{"formula": "C2NbSi", "sg": "P63mc", "xc": "SevenNet-0 (machine-learned potential)", "bulk modulus [GPa]": 194}
{"formula": "CuNi2Sn", "sg": "Amm2", "xc": "PET-OMat-S (machine-learned potential)", "bulk modulus [GPa]": 148}
{"formula": "Ge3Pb", "sg": "P-6m2", "xc": "PET-OMat-S (machine-learned potential)", "bulk modulus [GPa]": 45}
{"formula": "As (arsenic)", "sg": "Im-3m", "xc": "PBE+D3(BJ)", "bulk modulus [GPa]": 91, "experimental value": "As (R-3m): bulk modulus 41.2 GPa (single crystal, single-crystal X-ray diffraction in helium at room temperature)"}
{"formula": "Fe2O6RuSc", "sg": "R3", "xc": "PET-OMat-S (machine-learned potential)", "bulk modulus [GPa]": 187}
{"formula": "HgGa2S4 (mercury thiogallate)", "sg": "P-42m", "xc": "PBE", "bulk modulus [GPa]": 43, "experimental value": "HgGa2S4 (defect chalcopyrite, I-4): bulk modulus 48.1 GPa (powder, high-pressure experiment)"}
{"formula": "Ag10LaNa", "sg": "P6/mmm", "xc": "PET-OMat-S (machine-learned potential)", "bulk modulus [GPa]": 64}
{"formula": "Ga4HfO8", "sg": "C2/m", "xc": "MACE-MPA-0 (machine-learned potential)", "bulk modulus [GPa]": 140}
{"formula": "Au3Cu", "sg": "Pm-3m", "xc": "PBE", "bulk modulus [GPa]": 132}
{"formula": "GeSc2Te4", "sg": "Cmme", "xc": "PET-OMat-S (machine-learned potential)", "bulk modulus [GPa]": 46}
{"formula": "MoNb2", "sg": "Fmmm", "xc": "PBEsol", "bulk modulus [GPa]": 211}
{"formula": "AsMo2P", "sg": "P-6m2", "xc": "PBEsol", "bulk modulus [GPa]": 219}
{"formula": "AlBi2O6Sc", "sg": "R-3", "xc": "MACE-MPA-0 (machine-learned potential)", "bulk modulus [GPa]": 100}
{"formula": "Ga4SSe3", "sg": "P3m1", "xc": "LDA", "bulk modulus [GPa]": 34}
{"formula": "As2Ga3Sb", "sg": "P3m1", "case": "lattice parameters set to In3As2Sb values", "xc": "PBEsol", "bulk modulus [GPa]": 19}
{"formula": "NaTl3", "sg": "Pm-3m", "xc": "MACE-MPA-0 (machine-learned potential)", "bulk modulus [GPa]": 21}
{"formula": "AuInSb2", "sg": "P3m1", "xc": "PET-OMat-S (machine-learned potential)", "bulk modulus [GPa]": 43}
{"formula": "CdAl2O4 (cadmium aluminate)", "sg": "Fd-3m", "case": "lattice parameters set to ZnAl2O4 values", "xc": "CHGNet 0.3.0 (machine-learned potential)", "bulk modulus [GPa]": 268}
{"formula": "hcp Hf", "sg": "P63/mmc", "xc": "PBE", "bulk modulus [GPa]": 109, "experimental value": "bulk modulus 109 GPa (hcp, polycrystal, 298 K)"}
{"formula": "copper aluminate spinel", "xc": "CHGNet 0.3.0 (machine-learned potential)", "bulk modulus [GPa]": 187}
{"formula": "InN7Sc6", "sg": "Immm", "xc": "PET-MAD-S 1.6 (machine-learned potential)", "bulk modulus [GPa]": 195}
{"formula": "Co3Cu4", "sg": "R-3m", "xc": "PET-OMat-S (machine-learned potential)", "bulk modulus [GPa]": 163}
{"formula": "C2Ge2Si3Ta", "sg": "Cm", "xc": "PET-OMAD-S (machine-learned potential)", "bulk modulus [GPa]": 142}
{"formula": "HfMo2O8Zr", "sg": "Pmmm", "xc": "PET-OMat-S (machine-learned potential)", "bulk modulus [GPa]": 251}
{"formula": "wurtzite aluminum phosphide", "sg": "P63mc", "xc": "PET-OMAD-S (machine-learned potential)", "bulk modulus [GPa]": 82, "experimental value": "AlP (F-43m): bulk modulus 95 GPa"}
{"formula": "GaAs (gallium arsenide)", "xc": "GFN1-xTB (tight binding)", "bulk modulus [GPa]": 56, "experimental value": "bulk modulus 75 GPa (cubic)"}
{"formula": "rock-salt LuS", "sg": "Fm-3m", "xc": "optB88-vdW", "bulk modulus [GPa]": 113}
{"formula": "pyrite-type iridium oxide", "xc": "MACE-MPA-0 (machine-learned potential)", "bulk modulus [GPa]": 262}
{"formula": "Ba2O6TiZr", "sg": "Fm-3m", "xc": "MACE-MPA-0 (machine-learned potential)", "bulk modulus [GPa]": 154}
{"formula": "GeSi3TiZr", "sg": "C2", "xc": "PET-OMat-S (machine-learned potential)", "bulk modulus [GPa]": 121}
{"formula": "BiGaSn2Y2", "sg": "Amm2", "xc": "PET-OMAD-S (machine-learned potential)", "bulk modulus [GPa]": 61}
{"formula": "AsGa3PSb", "sg": "P3m1", "xc": "PET-OMat-S (machine-learned potential)", "bulk modulus [GPa]": 57}